formula & space group & system & functional & remark & volume per atom [A^3/atom] & measured \\
\hline
RbKAl2H8 & Cmmm & - & LDA & - & 11.0 & - \\
Ti2Se3Te & P3m1 & - & LDA & - & 22.1 & - \\
rock-salt cesium chloride & - & under uniaxial strain of +1% in the [111] direction & GGA-PBEsol & - & 41.2 & unstrained CsCl (Fm-3m): volume = 43.24 Å³/atom (diffraction) \\
trigonal ScGe2SbTe5 & P3m1, #156 & biaxially strained by -2% in the (0001) plane & rev-vdW-DF2 & - & 28.4 & - \\
WMoS4 & P-3m1 & +1.5% biaxial strain in the (0001) plane & GFN1-xTB (tight binding) & - & 17.7 & - \\
rhombohedral ordered BaS0.5Te0.5 & R-3m, #166 & - & PET-OMat-S (machine-learned potential) & - & 38.7 & - \\
wurtzite gallium nitride & - & under uniaxial strain of -2% in the [0001] direction & Stillinger-Weber (force field) & - & 11.4 & unstrained GaN (P63mc): volume = 11.52 Å³/atom (diffraction) \\
cubic Na6Se2O8FCl & Fm-3m, #225 & - & SevenNet-l3i5 (machine-learned potential) & - & 16.1 & - \\
delta2-molybdenum mononitride & - & biaxially strained by +1.5% in the (0001) plane & GGA-PBE & - & 10.3 & unstrained MoN (P63mc): volume = 10.01 Å³/atom (diffraction) \\
FePS3 & C2/m & +1.2% biaxial strain in the (001) plane & LDA & not the ground state; doubtful: it relaxed to a cell whose proportions differ from the given one's by over 8% & 15.8 & unstrained FePS3 (C2/m): volume = 19.73 Å³/atom (diffraction) \\
In2GaAs3 & P63mc & -0.5% biaxial strain in the (0001) plane & PET-MAD-S 1.6 (machine-learned potential) & - & 26.4 & - \\
rhombohedral Al2PBi & R3m, #160 & - & GGA-PBE & - & 26.5 & - \\
hexagonal WMoP2I2 & P-6m2, #187 & - & rev-vdW-DF2 & - & 21.6 & - \\
trigonal ordered GaSe0.25S0.75 & P3m1, #156 & biaxially strained by +0.75% in the (0001) plane & PBE+D3(BJ) & - & 22.7 & - \\
tetragonal ordered In0.5Ga0.5N & P-4m2, #115 & biaxially strained by -2% in the (001) plane & GGA-PBEsol & - & 13.1 & - \\
Ruddlesden–Popper Sr3Ti2O7 & I4/mmm, #139 & biaxially strained by +2% in the (001) plane & rigid-ion Morse (force field) & - & 13.4 & unstrained Sr3Ti2O7 (I4/mmm): volume = 12.92 Å³/atom (diffraction) \\